Calculated properties

YSc₃Rh₄Te₄ in No. 215 / evGW0@r²SCAN / computed energy band gap: 0.7 eV
LaMn₂Al₂C in No. 123, point defect V_La (q = 0), 24-atom simulation cell, with respect to the elemental phases / HSE (remark: doubtful: it includes the strain energy of another functional's geometry) / formation energy E_f: 2.9 eV
Mn₂HfSnO₆ in No. 146 / r²SCAN / cell parameter a: 5.369 angstrom / lattice parameter c: 14.24 angstrom
W₂FeB₂ in No. 127, point defect Ni_Fe, sublattice concentration 1/6 / r²SCAN / substitution energy E_sub: 0.0 eV
Ge₄Si₉C in No. 8, point defect V_Ge (q = 0) (next to 1 Ge and 3 Si), simulation box of 28 atoms / GGA-PBEsol / maximum host-atom displacement: 1.835 angstrom
La₃Al₄ in No. 71 / GGA-PBEsol / compression modulus: 47 GPa
La2MnPt4Si3 in P-4m2, Fe substituting for Mn, 1 in 4 / r²SCAN (remark: not the ground state) / substitution energy E_sub: 0.4 eV
Pd₄Ag₂Hg in No. 71 / LDA / computed energy band gap: 0.0 eV
GeSbTe₃ in No. 160, free-standing 2D crystal, 3-layer / r²SCAN+rVV10 (remark: doubtful) / work function: 5.0 eV
Ge₂N₂O in No. 36 / LDA / mean atomic volume: 14 A^3/atom [measured: volume = 13.68 Å³/atom (diffraction)]
Cd₂Sn₄Zn₂O₇N in No. 1, dopants far apart / rVV10 (remark: doubtful: the reference from which the result counts may be unsound) / defect–defect interaction energy (negative if attractive): 0.104 eV
trirutile Li₂GeF₆, (001) surface plane, 8.8 Å thick / r²SCAN+rVV10 / computed lowest direct bandgap: 7.352 eV